DFT results

According to rVV10, NiPtSe4 (P1, no. 1) has an E_f of -0.29 eV per atom.

At the BLYP level, a (101)-oriented slab of MgZr2Au3 (about 12 Å thick ({301} on the underlying tetragonal axes), with Hg for the outermost Au) shows a workfunction of 3.54 eV.

At the rev-vdW-DF2 level, Sr2InSn(100) surface (P21/m, no. 11) (6.2 Å film) shows a workfunction of 3.17 eV.

According to MACE-MPA-0 (machine-learned potential), Sc8As3PSb4 (I4/mmm, no. 139) has a G_H of 45.81 GPa, an E_Hill of 113.5 GPa, a highest Gamma-point phonon wavenumber of the calculated cell of 277.5 cm^-1, a Sc2AsSb–Sc2PSb mixing energy (P4/mmm endmembers as reference) of -1.640 meV atom⁻¹, an isotropic Poisson ratio (VRH) of 0.239 and an isotropic aggregate V_P of 5.182 km s⁻¹.

At the DFT-r2SCAN level, vesignieite (BaH2Cu3V2O10) (C2/m, no. 12) (remark: not the ground state) shows a unit-cell parameter a of 10.15 Å, a b-axis length of 5.938 Å and a lattice constant c of 7.873 Å. As measured, it has a = 10.271, b = 5.911, c = 7.711 Å (on the paper's own axes).

According to r2SCAN-L, an isolated sheet of ordered HfS0.5Se1.5 has an electron affinity χ of 4.88 eV.

At the DFT-r2SCAN level, a neutral interstitial lithium atom in CoBiAsO5 (P-1, no. 2) (32-atom cell) shows a net spin magnetic moment per cell of 11 μB and a maximum spin magnetic moment on a single atom of 2.621 μB.

According to DFT-PBEsol, ScZrS (P4/nmm, no. 129) has a density of states N(E) averaged over approximately E_F ± 0.2 eV of 0.675 states/eV per atom.

According to DFT-HSE06, InAlBP3(11-20) surface (P3m1, no. 156) (5.6 Å film) has a valence band maximum below the vacuum level of 5.28 eV.

According to DFT-r2SCAN, TaMoGe2Si2 (Amm2) has a density of states N(E) averaged over approximately E_F ± 0.4 eV of 0.272 states/eV per atom.

According to MEAM (force field), the (100) surface of Co6Pd (I4/mmm) (3.8 Å film) has a specific surface energy of 2.23 J m⁻².

According to DFT-r2SCAN, In4Al2P3Sb2As (R3, no. 146) has a mean atomic volume of 27.1 Å³/atom.

According to vdW-DF2, neutral antisite nitrogen on the phosphorus sublattice (site 2 of 3) in In6NP3As2 (Cm, no. 8) (36-atom cell, from the pure elements) (remark: doubtful: it includes the strain energy of another functional's geometry) has a formation enthalpy of 0.51 eV.

According to DFT-r2SCAN, Pb2CdSeTe2(010) surface (Imm2, no. 44) (9.3 Å film) has a valence band maximum below the vacuum level of 4.63 eV.

According to GAM, hafnium at the scandium position (next to 5 Sb and 1 Te) in Sc4Sb3Te (Cmmm, no. 65) (1 in 16) (remark: doubtful: it includes the strain energy of another functional's geometry) has a ΔE_sub of 1.41 eV.

According to MACE-MPA-0 (machine-learned potential), LaPdAg2In4 (R-3m, no. 166) has an incompressibility of 61 GPa.

At the DFT-PBEsol level, a neutral sulfur-site vacancy in baryte (BaSO4) (48-atom cell) shows a net spin magnetic moment per cell of 6 μB and a maximum spin magnetic moment on a single atom of 1.460 μB.

At the HSEsol level, a (110) film of RhCu4Al5 (about 9 Å thick ({310} on the underlying cubic axes)) shows a workfunction of 4.26 eV.

At the DFT-r2SCAN level, the (100) surface of ScW (P4/nmm) (11.2 Å film) shows a workfunction of 3.51 eV.

According to DFT-r2SCAN, niobium at the zirconium position in ordered Hf0.5Zr0.5Ag (P4mm, no. 99) (10% Nb) has a unit-cell parameter a of 3.445 Å, a lattice constant c of 6.581 Å, an average distance from the impurity site to the 14 nearest atoms of 3.146 Å and a lattice volume change on a per-atom basis of -0.648 %.

According to DFT (LDA), a neutral indium-site vacancy (9-fold site) in In5Ga2Sn4 (C2/m, no. 12) (33-atom cell, from the pure elements) (remark: doubtful: it includes the strain energy of another functional's geometry) has a formation enthalpy of 0.63 eV.

At the DFT-PBEsol level, neutral antisite tantalum on the vanadium sublattice in TaNb4VC3 (P3m1, no. 156) (36-atom cell, from the pure elements) shows a formation enthalpy of -0.37 eV.

According to DFT-r2SCAN, neutral antisite rhodium on the gallium sublattice in Li2RhGa (F-43m, no. 216) (32-atom cell) has a density of states N(E) averaged over approximately E_F ± 0.4 eV of 0.392 states/eV per atom.

According to DFT-HSE06, neutral antisite silicon on the manganese sublattice in Sr2MnSi2O7 (P-421m, no. 113) (48-atom cell, from the pure elements) (remark: doubtful: it includes the strain energy of another functional's geometry) has a formation enthalpy of 3.38 eV.

According to DFT-r2SCAN, CsPbIBr2 (Cmc21) has a D_calc of 4.975 g/cm3, a mean nearest-neighbor separation of 3.178 Å, a unit-cell parameter a of 4.633 Å, a b-axis length of 15.70 Å, a lattice constant c of 11.51 Å and a mean separation ⟨d⟩ between iodine and its 2 closest neighbors of 3.239 Å.

At the DFT-PBEsol level, FeCo6Pd(11-20) surface (P3m1, no. 156) (3.8 Å film) shows a specific surface energy of 2.60 J m⁻².

According to DFT-PBEsol, indium at the magnesium position in MgZr6Al (P4/mmm, no. 123) (1 in 4) has a ΔE_sub of -1.32 eV.

At the PET-OMat-S (machine-learned potential) level, the (11-20) surface of Ga4NP2As (P3m1) (7.4 Å film) shows a specific surface energy of 0.31 J m⁻².

According to DFT-r2SCAN, the (100) surface of CaMgSb (I4/mmm) (8.8 Å film) has a specific surface energy of 0.84 J m⁻².

According to DFT-HSE06, LuB12(001) surface (Fm-3m, no. 225) (7.4 Å film) (remark: doubtful: it includes the strain energy of another functional's geometry) has a specific surface energy of 4.24 J m⁻².

At the DFT-r2SCAN level, VWFe2(110) surface (P4/mmm, no. 123) (3.9 Å film) (remark: doubtful) shows a net magnetization of 0.54 Bohr magnetons per atom.

At the vdW-DF-C09 level, the (001) surface of V11Ir (Immm) (12.5 Å film) shows a workfunction of 4.44 eV.